Computed values

Hg₄Sb (space group R3̄m); DFT-PBEsol; DOS within ~0.2 eV of EF: 0.370 states/eV per atom
Pb₄CdSnTe₆ (space group P3̄m1); MACE-MPA-0 (machine-learned potential); elastic stiffness constant C44: 20.18 GPa
wurtzite tin monocarbide (space group P6₃mc); DFT-PBEsol; cell volume per atom: 15.9 Å³/atom
NaCl-type lanthanum monoselenide; DFT (r2SCAN); cell volume per atom: 28.4 Å³/atom; vs experiment: volume = 27.60 Å³/atom (diffraction)
In (space group I41/amd); DFT (r2SCAN) (remark: doubtful); average vF: 12.96 10⁵ m/s
elemental tin (space group Fd3̄m), at a pressure of 8 GPa; DFT-PBE; cell volume per atom: 31.6 Å³/atom; vs experiment: Sn (Fd-3m) at ambient pressure: volume = 34.19 Å³/atom (diffraction)
HgGaTe₂ (space group R3̄m); RPBE (remark: doubtful); DOS within ~0.2 eV of EF: 0.203 states/eV per atom
InAlNSb (space group Pmm2); DFT-PBEsol (remark: without LO-TO splitting); highest Γ-point phonon frequency: 728 cm⁻¹
Pb₂TiMoO₆ (space group I4/m); DFT-PBEsol (remark: without LO-TO splitting); highest Γ-point phonon frequency: 735 cm⁻¹
ScInGa₂O₆ (space group R3), (0001) in-plane biaxial strain of +1.5%, no out-of-plane cell relaxation; DFT (LDA); conduction-band effective mass: 0.28 m_e
Li₅As (space group R32); DFT-PBE; DOS within ~0.2 eV of EF: 0.362 states/eV per atom
PbSi₅C₃Ge₃ (space group P3m1), [11̄00] axis strained uniaxially by +1.5%; DFT-PBEsol; lattice parameter a: 3.629 Å; unit cell dimension c: 17.98 Å; calculated density: 4.919 g/cc; mean nearest-neighbour distance: 2.086 Å; smallest first-neighbour distance of silicon: 1.871 Å; longest center-to-vertex distance in the Si coordination polyhedron: 2.376 Å
ZrHfTi2O8 (space group P-1), +2% biaxial strain in the (001) plane, other dimensions held; DFT-PBE; harmonic mean of the directional hole effective masses: 3.944 m_e; strain energy: 11.50 meV/atom; avg. in-plane stress (+ = tension): 7.870 GPa
ZrV₃Si₄ (space group Pmm2); PET-OMat-S (machine-learned potential) (remark: doubtful: it relaxed to a cell whose proportions differ from the given one's by over 8%); cell volume per atom: 14.6 Å³/atom
TaNb3O8 (space group Cmmm); DFT-PBEsol; DOS within ~0.4 eV of EF: 0.455 states/eV per atom
ScYAl2N4 (space group P2/m), -4.5% biaxial strain in the (010) plane; DFT-PBEsol; lattice parameter a: 5.081 Å; length of lattice vector b: 3.212 Å; unit cell dimension c: 5.157 Å; calculated density: 5.111 g/cc; mean nearest-neighbour distance: 2.046 Å; smallest first-neighbour distance of nitrogen: 1.961 Å
HfWTi2O8 (space group Pmm2), -0.75% biaxial strain in the (001) plane; DFT-PBEsol; longest center-to-vertex distance in the Ti coordination polyhedron: 2.017 Å; strain perpendicular to the (001) plane: 1.261 %
MnTe (space group P63/mmc), +3% biaxial strain in the (11-20) plane; DFT-PBEsol; lattice parameter a: 4.043 Å; calculated density: 6.888 g/cc; mean nearest-neighbour distance: 2.788 Å; smallest first-neighbour distance of manganese: 2.788 Å; strain perpendicular to the (112̄0) plane: -1.847 %; vs experiment: unstrained MnTe (NiAs type (B8), P63/mmc): a = 4.13, c = 6.71 Å; unstrained MnTe (hexagonal, P63/mmc): density = 6 g/cm³ (298 K)
2H-gallium monoarsenide; DFT (r2SCAN); conduction-band effective mass: 0.05 m_e; vs experiment: GaAs (phase not stated): electron mass = 0.067 m_e (Γ minimum)
CsRbMnCl₄ (space group I4mm), ferromagnetic configuration; DFT (r2SCAN) (remark: doubtful); conduction-band effective mass: 1.41 m_e
Au₃In₂ (space group P3̄m1), +1% (0001) biaxial strain; DFT (r2SCAN); DOS within ~0.2 eV of EF: 0.262 states/eV per atom; strain energy: 1.980 meV/atom; avg. in-plane stress (+ = tension): 1.473 GPa
Na₂TaVO₆ (space group Fm3̄m), at a pressure of 12 GPa; HSEsol; calculated bandgap energy: 1.87 eV
Ti₃Ni₃Al₂ (space group Pm); DFT-PBEsol; lattice parameter a: 5.060 Å; length of lattice vector b: 4.170 Å; unit cell dimension c: 5.301 Å; calculated density: 5.840 g/cc; mean nearest-neighbour distance: 2.499 Å; lattice parameter β (conventional cell): 108.2 degrees
ordered Sn₀.₂₅Ge₀.₂₅Si₀.₅O₂ (space group Immm); DFT-PBEsol; lowest zone-centre optic mode frequency (negative when imaginary): 132.3 cm⁻¹; mean electronic dielectric constant ε∞: 3.995; mean long-wavelength refractive index: 1.999
ordered W₀.₅Mo₁.₅NiPt (space group Pmm2); DFT-PBE; DOS within ~0.2 eV of EF: 0.806 states/eV per atom
tin triphosphide (space group R3̄m), at a pressure of 4 GPa; DFT-PBE; lattice parameter a: 7.373 Å; unit cell dimension c: 10.11 Å; calculated density: 4.429 g/cc; mean nearest-neighbour distance: 2.339 Å; smallest first-neighbour distance of phosphorus: 2.236 Å; longest center-to-vertex distance in the P coordination polyhedron: 2.236 Å; vs experiment: SnP3 (R-3m) at ambient pressure: a = 7.367 Å (XRD), density = 4.1 g/cm³ (273 K)
MnSn₃Te₄ (space group Pm3̄m); DFT-PBE; magnetic moment: 0.00 Bohr magnetons per atom
mercuric peroxide (space group Pa3̄); MACE-MPA-0 (machine-learned potential); lowest zone-centre optic mode frequency (negative when imaginary): 37.99 cm⁻¹
ordered Hg₀.₅Zn₀.₅SnO₂ (space group P4/nmm); rVV10; DOS within ~0.4 eV of EF: 0.202 states/eV per atom
Au₃Cu₃In₂Sn (space group P3m1), same cell size and shape as Au₃Ag₃In₂Sn; DFT-PBE; DOS within ~0.2 eV of EF: 0.445 states/eV per atom
Ge₂Si (space group C2/m); DFT (LDA); calculated minimum vertical band gap: 1.063 eV
Bi2Te2Se, sheet, +2% biaxial strain in its plane; DFT-PBEsol; valence band maximum below the vacuum level: 5.57 eV